Q: What does G0W0 with the Bethe-Salpeter equation (from r²SCAN) give for lithium metasilicate in Cmc21 (remark: estimated for the indirect exciton, with the direct one at 8.12 eV)?
A: The calculated optical gap by G0W0 and the Bethe-Salpeter equation is 7.76 eV.

Q: What does G0W0 with the Bethe-Salpeter equation (from r²SCAN) give for ScAsO3 in R3m (remark: estimated for the indirect exciton, with the direct one at 5.97 eV)?
A: The calculated optical gap by G0W0 and the Bethe-Salpeter equation is 5.65 eV.

In experiments on ZnCN2 (I-42d), the band gap is 4.32 eV (indirect gap).
Task: estimate the G0W0 with the Bethe-Salpeter equation (from r²SCAN) result for ZnCN2 in I-42d (remark: estimated for the indirect exciton, with the direct one at 5.28 eV).
Answer: calculated optical gap by G0W0 and the Bethe-Salpeter equation 4.85 eV

Task: estimate the G0W0 with the Wannier-Mott model (from r²SCAN) result for PtSnO4 in P2/m (remark: with the binding by the Wannier-Mott model).
Answer: calculated optical gap by G0W0 and the Bethe-Salpeter equation 0.95 eV and energy of the lowest direct exciton by G0W0 and the Bethe-Salpeter equation 0.95 eV

Task: estimate the G0W0 with the Wannier-Mott model (from r²SCAN) result for MgAl2GeN4 in Pmn21 (remark: with the binding by the Wannier-Mott model).
Answer: calculated optical gap by G0W0 and the Bethe-Salpeter equation 5.34 eV and energy of the lowest direct exciton by G0W0 and the Bethe-Salpeter equation 5.34 eV

Q: What does G0W0 with the Bethe-Salpeter equation (from r²SCAN) give for Ag2TeO3 in P21/c (remark: estimated for the indirect exciton, with the direct one at 2.96 eV)?
A: The calculated optical gap by G0W0 and the Bethe-Salpeter equation is 2.75 eV.

When SrAl12O19 (P63/mmc) is measured, the band gap is 7.6 eV (magnetoplumbite, approximate).
Task: estimate the G0W0 with the Bethe-Salpeter equation (from r²SCAN) result for magnetoplumbite-type strontium hexaaluminate.
Answer: calculated optical gap by G0W0 and the Bethe-Salpeter equation 7.57 eV, energy of the lowest direct exciton by G0W0 and the Bethe-Salpeter equation 7.57 eV and binding energy of the lowest singlet exciton on G0W0's levels 0.433 eV

Task: estimate the G0W0 with the Wannier-Mott model (from r²SCAN) result for Ge3N4 in P31c (remark: with the binding by the Wannier-Mott model).
Answer: calculated optical gap by G0W0 and the Bethe-Salpeter equation 3.96 eV and energy of the lowest direct exciton by G0W0 and the Bethe-Salpeter equation 4.01 eV

Task: estimate the G0W0 with the Bethe-Salpeter equation (from r²SCAN) result for Cs2ScInF6 in Fm-3m (remark: estimated for the indirect exciton, with the direct one at 6.08 eV).
Answer: calculated optical gap by G0W0 and the Bethe-Salpeter equation 5.78 eV

Task: estimate the G0W0 with the Wannier-Mott model (from r²SCAN) result for indium titanate in Pnma (remark: with the binding by the Wannier-Mott model).
Answer: calculated optical gap by G0W0 and the Bethe-Salpeter equation 3.71 eV and energy of the lowest direct exciton by G0W0 and the Bethe-Salpeter equation 3.73 eV

Q: What does G0W0 with the Wannier-Mott model (from r²SCAN) give for YAlN2 in Pmc21 (remark: estimated for the indirect exciton, with the direct one at 3.42 eV, and with the binding by the Wannier-Mott model)?
A: The calculated optical gap by G0W0 and the Bethe-Salpeter equation is 2.76 eV.

Task: estimate the G0W0 with the Bethe-Salpeter equation (from r²SCAN) result for NaAg3HfTe4 in P-43m (remark: estimated for the indirect exciton, with the direct one at 2.77 eV).
Answer: calculated optical gap by G0W0 and the Bethe-Salpeter equation 2.36 eV

Task: estimate the G0W0 with the Bethe-Salpeter equation (from r²SCAN) result for silver titanate in C2/c.
Answer: calculated optical gap by G0W0 and the Bethe-Salpeter equation 2.31 eV, energy of the lowest direct exciton by G0W0 and the Bethe-Salpeter equation 2.31 eV and calculated binding energy of the exciton that the optical gap counts 0.33 eV

Q: What does G0W0 with the Bethe-Salpeter equation (from r²SCAN) give for strontium gallium tantalate in I4/m?
A: The calculated optical gap by G0W0 and the Bethe-Salpeter equation is 5.39 eV, the energy of the lowest direct exciton by G0W0 and the Bethe-Salpeter equation is 5.39 eV and the calculated binding energy of the exciton that the optical gap counts is 0.95 eV.

Task: estimate the G0W0 with the Bethe-Salpeter equation (from r²SCAN) result for TlNbTeO6 in Ima2 (remark: estimated for the indirect exciton, with the direct one at 4.17 eV).
Answer: calculated optical gap by G0W0 and the Bethe-Salpeter equation 3.86 eV

Q: What does G0W0 with the Wannier-Mott model (from r²SCAN) give for MgCd2S3 in Cmc21 (remark: with the binding by the Wannier-Mott model)?
A: The calculated optical gap by G0W0 and the Bethe-Salpeter equation is 3.35 eV and the energy of the lowest direct exciton by G0W0 and the Bethe-Salpeter equation is 3.35 eV.